DFT results

AlGaP2 (space group P-4m2) | PBE+D3(BJ) | direction-averaged hole mass mh (harmonic mean) 0.285 m₀
ordered Mg₀.₇₅Hg₀.₂₅Se (space group P-43m) | rev-vdW-DF2 | direction-averaged hole mass mh (harmonic mean) 0.316 m₀
ordered Cs₀.₇₅Li₀.₂₅F (space group Pm-3m) | GGA-PBE (remark: doubtful) | direction-averaged hole mass mh (harmonic mean) 1.817 m₀
ScInGaN₃ (space group P3m1) | GGA-PBE | direction-averaged hole mass mh (harmonic mean) 0.670 m₀
ScGaN2 (space group P3m1), on the lattice of ScInN2 | GGA-PBEsol (remark: doubtful) | direction-averaged hole mass mh (harmonic mean) 3.105 m₀
InAl₂P₂As (space group I-4m2) | GGA-PBEsol | direction-averaged hole mass mh (harmonic mean) 0.240 m₀ | G_VRH 38.76 GPa | Young's modulus (Voigt–Reuss–Hill average) 99.21 GPa | elastic constant C11 135.6 GPa | elastic constant C12 33.09 GPa
cubic perovskite potassium tantalate, P = 20 GPa | LAK (remark: doubtful) | direction-averaged hole mass mh (harmonic mean) 1.410 m₀
cristobalite-like boron phosphate, under biaxial strain of +2% in the (100) plane | PBEsol+D3 | direction-averaged hole mass mh (harmonic mean) 4.029 m₀ | strain energy 5.337 meV atom⁻¹ | average in-plane stress (tensile positive) 4.215 GPa
SnSiO4 (space group I-4) | LDA+U (remark: doubtful) | direction-averaged hole mass mh (harmonic mean) 4.553 m₀
YScIn₂N₄ (space group I-4m2) | r2SCAN+rVV10 (remark: doubtful) | direction-averaged hole mass mh (harmonic mean) 0.816 m₀
villiaumite (sodium fluoride) | r2SCAN+D4 | direction-averaged hole mass mh (harmonic mean) 2.408 m₀
InB2N2P (space group P3m1) | r²SCAN | direction-averaged hole mass mh (harmonic mean) 0.320 m₀
ordered Sc₀.₅In₀.₅N (space group R-3m) | GGA-PBE | direction-averaged hole mass mh (harmonic mean) 0.411 m₀
zinc-blende aluminum arsenide (space group F-43m), uniaxial strain ∥ [110]: -3.6%, transverse dimensions constant | GGA-PBEsol | direction-averaged hole mass mh (harmonic mean) 0.248 m₀ | strain energy 13.00 meV atom⁻¹ | σ_uniaxial (tensile > 0) -5.146 GPa
wurtzite aluminum nitride (space group P6₃mc) | GGA-PBEsol | direction-averaged hole mass mh (harmonic mean) 0.651 m₀ | G_VRH 119.3 GPa | Young's modulus (Voigt–Reuss–Hill average) 299.0 GPa | elastic constant C11 379.9 GPa | elastic constant C12 137.2 GPa [expt.: shear modulus = 131 GPa (ceramic, average over several tests, plate impact tests), Young's modulus = 345 GPa (bulk value), C11 = 410 GPa (wurtzite, 300 K), C12 = 148.5 GPa (single crystal, 300 K)]
GaAl₂P₂Sb (space group I-4m2) | rSCAN (remark: doubtful) | direction-averaged hole mass mh (harmonic mean) 0.252 m₀